DFT results

According to rev-vdW-DF2, 1T-tantalum diselenide (+2% biaxial strain in the (0001) plane, other dimensions held) has a mean distance to the nearest neighbour of 2.618 Å, a shortest distance from Ta to its first shell of neighbours of 2.618 Å and a longest distance from Ta to its first shell of neighbours of 2.618 Å.
At the PBEsol level, Hf₂O₈SiW [I4̄m2] shows a volume of 11.6 Å³ per atom.
In the lab, PbO2 (P42/mnm) shows a volume of 13.88 Å³/atom (diffraction). At the PBEsol level, beta-PbO2 [P42/mnm] shows a volume of 14.2 Å³ per atom.
At the PBE level, a sheet of Re3S4Se2 (remark: doubtful: it includes the strain energy of another functional's geometry) shows a formation energy of -0.27 eV per atom.
According to EAM (force field), the Fe-Cu compound Fe₅Cu₃ [I4/mmm] (remark: without LO-TO splitting) has a highest zone-center phonon frequency of 270 cm⁻¹.
According to r2SCAN, the barium zirconium tin oxide Ba₃Zr₂SnO₉ [P4/mmm] (at 4 GPa) has a lattice constant a of 4.158 Å, a lattice constant c of 12.41 Å, a density of 6.633 g/cm³ and a mean distance to the nearest neighbour of 2.237 Å.
According to r2SCAN, K2Sb4S7 [C2/c] has a formation energy of -0.67 eV per atom.
At the PBE level, the barium hafnium titanium oxide Ba₃HfTi₂O₉ [P4mm] (-3% uniaxial strain along [001], other dimensions held) shows a calculated band gap of 1.81 eV.
According to PBEsol, Hg2SeTe [P3m1] (+1.2% uniaxial strain along [11-20]) (remark: doubtful: the gap is so narrow that the bands may be crossed or inverted) has a calculated smallest direct gap of 0.046 eV.
At the PBEsol level, Co₂OS [R3m] shows a density of states within about 0.2 eV of the Fermi level of 1.773 states/eV per atom, a mean Fermi velocity of 1.063 10⁵ m/s and a largest spin moment on one atom of 1.900 μB.
According to PET-OMAD-S+D3(BJ) (machine-learned potential), Ga₃InS₂Se₂ [P3m1] (+2% uniaxial strain along [11-20]) has an energy relative to the unstrained cell of 2.056 meV/atom and a uniaxial stress, positive in tension of 1.475 GPa.
According to PET-MAD-S 1.6 (machine-learned potential), the platinum zinc selenide PtZnSe₂ [C2/m] (remark: without LO-TO splitting) has a highest zone-center phonon frequency of 285 cm⁻¹.